- rhombohedral IrSnSrZn(11-20) slab [R3m, #160], 8.8 Å film: HSE06 hybrid DFT (remark: doubtful: it includes the strain energy of another functional's geometry) surface energy per unit area 0.92 J m-2
- orthorhombic ordered Sn0.25Ge0.75Te [Cmc21, #36]: r2SCAN+rVV10 (remark: doubtful: it includes the strain energy of another functional's geometry) energy of mixing ΔE_mix (reference states: SnTe and GeTe, both in space group Pnma) 20.15 meV atom⁻¹
- tetragonal ordered CdSe0.6Te0.4 [I-4m2, #119]: HISS calculated E_g (direct) 1.651 eV [lab value: CdSe0.6Te0.4 (hexagonal, P63mc): band gap = 1.55 eV (film, optical absorption)]
- orthorhombic In6NP5 [Pmm2, #25], Fe substitutional on In (site 4 of 4), 1 in 12: DFT (PBEsol) (remark: doubtful: the moment doesn't fit the electron count, so bands are partly filled on this k-mesh) M_tot per cell 2.776 Bohr magnetons, maximum spin magnetic moment on a single atom 2.059 Bohr magnetons